Compound & Symmetry & Functional & Volume [Å³/atom] & experiment \\
\hline
Ir₂TcW & Cmcm & DFT-r2SCAN & 14 & - \\
PbPr6O4(PO4)4 & P-1 & DFT-HSE06 & 14 & - \\
Sc₆GeC₂Se₃ & C2/m & DFT-r2SCAN & 18 & - \\
Al₄LiCsSb₂Te₄ & P1 & optB86b-vdW & 32 & - \\
MoVO₅ & P4/n & r2SCAN+rVV10 & 13 & volume = 13.30 Å³/atom (diffraction) \\
Sc₂BiSbO₈ & P2 & r2SCAN+rVV10 & 12 & - \\
PaYSr₂O₆ & P2₁/c & DFT-r2SCAN & 16 & - \\
Ni₃La₄O₁₂ & R3̄ & DFT-r2SCAN & 12 & - \\
LiZn3InS5 & P1 & r2SCAN+rVV10 & 20 & - \\
Sc4Rh3Sn & P4/mmm & DFT-r2SCAN & 18 & - \\
Fe₁₆Rb₄GeAsTe₁₄ & Cm & DFT-r2SCAN & 26 & - \\
BeIr₄B₂P & I4/mcm & DFT-PBEsol & 11 & - \\
Ta₃Se₇ & P3̄ & r2SCAN+rVV10 & 24 & - \\
TaTiS & P4/nmm & DFT-r2SCAN & 17 & - \\
Ti₂N & Fd3̄m & DFT-r2SCAN & 12 & Ti2N (I41/amd): volume = 12.58 Å³/atom (diffraction) \\
TiSi₂O₆ & C2 & DFT-r2SCAN & 14 & - \\
ScZn₄Te₆ & P3̄m1 & DFT-r2SCAN & 29 & - \\
Cs₂BeAlTiO₈As & Pc & DFT-HSE06 & 17 & - \\
Rh2PtIn3 & Immm & DFT-r2SCAN & 17 & - \\
Ir₂NiCoMg₂ & Ama2 & DFT-r2SCAN & 15 & - \\
LiSb3O8 & P21/c & DFT-HSE06 & 11 & volume = 11.20 Å³/atom (diffraction) \\
CrMoO4 & I41md & r2SCAN+U & 11 & - \\
Al₂La₈Ba₂O₃Te₂ & I4/mmm & r2SCAN+rVV10 & 28 & - \\
face-centered cubic Cd & - & DFT-r2SCAN & 22 & Cd (P63/mmc): volume = 21.59 Å³/atom (diffraction) \\